First-principles data

| crystal | space group | system | functional | remark | result | lab value |
|---|---|---|---|---|---|---|
| Ti2Mn2Ir2AlGe | P-4m2 | - | r²SCAN | - | a 4.227 angstrom; lattice parameter c 5.978 angstrom | - |
| CaLaS2(110) | P4/mmm | d_slab = 14.3 Å | r²SCAN+SOC | - | DOS near EF (about ±0.2 eV) 0.352 states/eV per atom | - |
| CaCdPH | P63mc | point defect V_Cd×, 32-site supercell, all Δμ = 0 relative to the elemental phases | r²SCAN | - | ΔEf 3.21 eV | - |
| YZnRhGe2 | I-4m2 | neutral Rh vacancy, 25-atom cell | GGA-PBEsol | - | DOS near EF (about ±0.4 eV) 0.392 states/eV per atom | - |
| zinc-blende ZnSe | F-43m | Hg substituting for Zn, 1 in 27 | r²SCAN | - | a 5.685 angstrom; ⟨dNN⟩ (dopant site, 4-fold coordination) 2.626 angstrom; relative change in volume per atom 0.997 % | - |
| tetradymite-type Sb2SeTe2 | R-3m | point defect P_Te, 1/14 substitution | HSE06+D3(BJ) | - | calculated width of the largest electronic gap close to EF 0.407 eV; calculated HOMO-LUMO gap 0.000 eV | undoped Sb2SeTe2 (R-3m): band gap 0.34 eV (296 K, optical transmission) |
| Cr3Fe2Al6 | Immm | - | r²SCAN | - | net spin moment 1.04 μ_B/atom | - |
| LaYSc2O6(110) | Pmn21 | d_slab = 9.3 Å | r²SCAN+D3(BJ)-ATM | - | EA 1.28 eV | - |
| Mg3La4Y | P4/mmm | point defect Lu_Y, 1/4 substitution | r²SCAN+D3(BJ)-ATM | - | DOS near EF (about ±0.4 eV) 1.124 states/eV per atom | - |
| K2MgH4 | I4/mmm | (001) surface, 6.7 Å film | SevenNet-0 (machine-learned potential) | - | surface energy γ 0.12 J m⁻² | - |
| UB2 | P6/mmm | - | PBEsol+U | - | DOS near EF (about ±0.4 eV) 0.800 states/eV per atom | - |
| In2Ga2SSe3 | Pm | sheet, 2 layers | rev-vdW-DF2 | doubtful | EA 4.85 eV | - |
| Ti3Nb3C2As2 | Cm | - | GGA-PBEsol | - | formation energy from the elements -0.85 eV atom⁻¹ | - |
| SrCaHf2O6 | Imm2 | point defect O_i×, calculated in a cell of 30 atoms | HSE | - | calculated width of the largest electronic gap close to EF 5.897 eV; calculated HOMO-LUMO gap 5.897 eV | - |
| HfZrSSe3 | - | nanosheet | vdW-DF-C09 | doubtful | EA 5.27 eV | - |
| ErAl3C3 | P63/mmc | neutral Al vacancy (3-fold site), 42-atom cell | v2-sregTM | - | DOS near EF (about ±0.4 eV) 0.188 states/eV per atom; spin polarization around the Fermi energy -11.54 %; total magnetic moment per cell 19.84 Bohr magnetons; largest on-site spin moment 2.954 Bohr magnetons | - |